Calculated properties

[PBEsol] Al₈As₇Sb (Pm, No. 6), neutral hydrogen interstitial (Hᵢ), periodic cell with 32 atoms: calculated widest gap near the Fermi level = 1.104 eV, calculated gap between filled and empty levels = 0.000 eV
[B3LYP] InCuSe₂ (P4̄m2, No. 115), neutral oxygen interstitial (Oᵢ), periodic cell with 32 atoms: calculated widest gap near the Fermi level = 1.028 eV, calculated gap between filled and empty levels = 1.028 eV [experiment: undoped InCuSe2 (phase not stated): band gap = 1.04 eV (bulk material)]
[HSE06] MoWSe₄ (P6̄m2, No. 187) (remark: doubtful: the step to a band edge, which was taken from another method's bands, may not hold here): calculated widest gap near the Fermi level = 1.405 eV, calculated gap between filled and empty levels = 1.405 eV [experiment: Mo0.5W0.5Se2 (monolayer, P63/mmc): optical gap = 1.57 eV (monolayer, 300 K, photoluminescence)]
[PBEsol] SnGeSi2O8 (C2), neutral O vacancy (site 3 of 4), 24-atom cell: calculated widest gap near the Fermi level = 3.260 eV, calculated gap between filled and empty levels = 3.260 eV
[HSE06+D3(BJ)] Cd₄S₃Se (P3m1, No. 156), substitutional gold on the cadmium site (Au_Cd) (site 4 of 4), Au doping level: 25%: calculated widest gap near the Fermi level = 0.470 eV, calculated gap between filled and empty levels = 0.000 eV
[r2SCAN+rVV10] Sn₂AuIrZr₂ (R3m, No. 160): calculated widest gap near the Fermi level = 1.304 eV, calculated gap between filled and empty levels = 1.304 eV
[PBE+D3(BJ)] Ga₃InTe₄ (P3m1, No. 156): calculated widest gap near the Fermi level = 0.213 eV, calculated gap between filled and empty levels = 0.213 eV
[PBEsol] SrSO₃ (P2₁/m, No. 11), neutral oxygen-site vacancy (V_O) (site 1 of 2), periodic cell with 30 atoms: calculated widest gap near the Fermi level = 2.761 eV, calculated gap between filled and empty levels = 2.761 eV